Calculated properties

* Cr₂Ni₃Zn (P4/mmm, #123): vdW-DF2 calculated bandgap 0.00 eV
* AsBaBrPb (Pmm2, #25): HSE06@PBE calculated bandgap 0.68 eV
* Cl₆Rb₂Sn (Fm-3m, #225), on the lattice of K2SnCl6: AM05 calculated bandgap 2.27 eV; vs lab value: unstrained Cl6Rb2Sn (Fm-3m): optical gap = 4.42 eV (powder, diffuse reflectance)
* Hf₃NbSi₈ (C222, #21): r²SCAN calculated bandgap 0.00 eV
* Co₃Fe₃Ga₂Rh₂ (P4mm, #99): RPBE calculated bandgap 0.00 eV
* Pb3ZnS2Se2 (I4/mmm): LAK calculated bandgap 0.77 eV
* Ge₃N₈Si₃ (Cc, #9), -0.5% biaxial strain in the (100) plane: HSE06@PBE calculated bandgap 4.95 eV
* C₅Si₄Ta₂ (R-3m, #166), at 3 GPa: rVV10 calculated bandgap 0.00 eV
* CuAu-ordered AlGaN₂, +2% biaxial strain in the (001) plane: GW (G0W0 from PBE) calculated bandgap 3.90 eV
* ZrPdSn (F-43m): GW (G0W0 from PBE) calculated bandgap 0.70 eV
* B3 OZn: GW (G0W0 from PBE) calculated bandgap 1.57 eV; vs lab value: band gap = 3.27 eV (zinc blende)
* HfTiZr2O8 (I-42m), +1.5% biaxial strain in the (110) plane: revTPSS calculated bandgap 3.52 eV
* C₇Ta₃Ti₂V₂ (R-3m, #166): r²SCAN calculated bandgap 0.00 eV
* beta-CSi, -1% uniaxial strain along [001]: HSE06@PBE calculated bandgap 2.13 eV; vs lab value: unstrained CSi (3C, F-43m): band gap = 2.4 eV (300 K)
* CaSe₆Sn₂Sr (Imm2, #44): AM05 calculated bandgap 0.00 eV
* MoS₇SeW₃ (P3m1, #156), +2% biaxial strain in the (0001) plane: GFN1-xTB (tight binding) (remark: doubtful: the gap is so narrow that the bands may be crossed or inverted) calculated bandgap 0.02 eV
* AlGaInN₃ (P3m1, #156), +1.5% biaxial strain in the (0001) plane, other dimensions held: HSE06@PBE calculated bandgap 1.83 eV
* CdF₆Pt (R-3, #148), on the lattice of ZnPtF6: HSEsol calculated bandgap 4.38 eV
* BaBiClO₂ (Cmcm, #63): HSEsol calculated bandgap 4.40 eV; vs lab value: band gap = 3.71 eV (powder, UV-vis diffuse reflectance)
* ReMoSe3S, sheet: GGA-PBEsol calculated bandgap 0.00 eV
* Hf₂O₁₆Si₄SnZr (Immm, #71), -3.6% biaxial strain in the (001) plane: HSE06@PBE calculated bandgap 4.31 eV
* InCu3O2 (R-3m): LDA (VWN) calculated bandgap 0.00 eV
* HgSe₂Zn (P3m1, #156): PBE0 calculated bandgap 1.08 eV
* As₃Ga₆NP₂ (P3m1, #156): GGA-PBEsol calculated bandgap 0.00 eV